Simulation summary

formula & space group & system & functional & remark & result & lab value \\
\hline
ZrCrSi & Pnma & no spin & r²SCAN & - & volume 15 Å³ per atom & - \\
ZrTiTe4 & P2/m & - & optB86b-vdW & - & density 6.39 g/cm³; energy above competing phases 12 meV/atom; states at Fermi level 0.42 per eV per atom & - \\
CsBe4(BO3)3 & Pnma & (001) face & r²SCAN & - & surface energy 0.8 J/m² & - \\
Nb5Ge3 & I4/mcm & - & r²SCAN & - & elongation of the equilibrium shape 1; flatness of the equilibrium shape 1.17; share of the equilibrium shape on its main form of face 31.7 %; mean surface energy of the equilibrium shape 2.09 J/m²; formation energy of a 5 nm particle -0.273 eV per atom; sphericity of the equilibrium shape 0.97 & - \\
Fe2Co5Ni5 & Pmm2 & - & r²SCAN & - & shear modulus 93 GPa; Young's modulus 242 GPa & - \\
Cu2In2Se3S & C2 & - & derived from HSE06, and from the study of doping limits (r2SCAN, against HSE06's band edges) & - & span between the two doping limits 1.26 eV & - \\
PdCdSb & F-43m & - & r²SCAN & - & bulk modulus 94 GPa & - \\
massicot (PbO) & - & Tl at the Pb position & r2SCAN+rVV10, against HSE06's band edges & - & defect's deepest level, from the nearer band edge 0.90 eV; defect's donor level, below the conduction-band bottom 2.07 eV; defect's acceptor level, above the valence-band top 0.90 eV; defect's classical barrier to capture 0.47 eV; peak energy of the acceptor's emission 1.24 eV & - \\
zinc-blende CdTe & - & F interstitial & the study of a defect (r2SCAN, against HSE06's band edges) & - & defect's formation energy in mid-gap, under the growth that favours it 0.72 eV; interstitial's formation energy in mid-gap, from its element -2.46 eV & - \\
GaAl2N3 & Cm & - & r2SCAN+rVV10 & - & density 4.29 g/cm³; energy above competing phases 6 meV/atom; cohesive energy 5.50 eV/atom & - \\
theta-Ni2Si & - & (11-20) face, treated as non-magnetic & r²SCAN & - & surface energy 1.8 J/m² & - \\
Fe3Al2Si3 & P-1 & N interstitial & r²SCAN & may include the filling of a band & binding energy of one added N atom -1.03 eV & - \\
Ag3AsS4 & Pmn21 & Hf at the As position & a hydrogen-like model (on r2SCAN's band mass) & a hydrogen-like estimate & defect's acceptor level, above the valence-band top 0.12 eV; defect's deepest level, from the nearer band edge 0.12 eV & - \\
CaLa8Ir4 & C2/m & - & r²SCAN & - & formation energy -0.6 eV per atom & - \\
Ba3Sn2 & P4/mbm & (111) face & r²SCAN & - & work function 2.5 eV & - \\
HgCdTe2 & P-4m2 & - & r²SCAN & - & volume 35 Å³ per atom & - \\
Ti3IrN & Cmcm & (110) surface & r²SCAN & - & work function 3.5 eV & - \\
Ba3Pt4Sb4 & Immm & - & r2SCAN+rVV10 & - & volume 27 Å³ per atom & - \\
Sn7MoO16 & P-1 & - & r2SCANh & - & density 7.52 g/cm³; energy above competing phases 124 meV/atom & - \\
Pd3Se4 & Fd-3m & (111) face, slab: large & RPBE & - & adsorption energy of O by RPBE 1.95 eV & - \\
NbOBr2Cl & P-421m & - & r2SCAN+rVV10 & - & density 4.01 g/cm³; energy above competing phases 2 meV/atom; cohesive energy 4.48 eV/atom & - \\
Sm2Si2O7 & Fd-3m & - & r²SCAN & - & volume 11 Å³ per atom & Sm2Si2O7 (P41): volume = 12.43 Å³/atom (diffraction) \\
YZr2Ru3 & P4/mmm & - & r²SCAN & - & density 8.80 g/cm³; energy above competing phases -6 meV/atom; cohesive energy 6.35 eV/atom; states at Fermi level 0.31 per eV per atom & - \\
Sc6Bi5Te & C2/m & - & PBEsol & - & bulk modulus 66 GPa & - \\
Ta3W4 & I4/mmm & - & r²SCAN & - & bulk modulus 266 GPa & - \\
LiNbO3-type MgSnO3 & - & face: (1 1 0) & a search for surface states (r2SCAN) & - & calculated gap at the face 1.79 eV & - \\
KCa(CO3)F & P-6m2 & - & r²SCAN & - & magnetic moment 0.0 μB per atom & - \\
SrCuF4 & I4/mcm & - & r2SCAN+U+rVV10 & - & shear modulus 27 GPa; Young's modulus 72 GPa & - \\
half-Heusler YbPtSb & - & (110) face & r2SCAN+rVV10 & - & surface energy 1.2 J/m² & - \\
ThTiGe3 & P63/mmc & - & r²SCAN & - & shear modulus 70 GPa; Young's modulus 174 GPa & - \\
Ag4Ga3Sb(SO4)8 & C2/m & - & r2SCANh & - & volume 13 Å³ per atom & - \\
Pb23FeSn8Te32 & Cm & - & r2SCAN+rVV10 & - & largest atomic moment 3.45 μB; magnetisation 0.00 T; lead of parallel spins over the best other order -5 meV per magnetic atom & - \\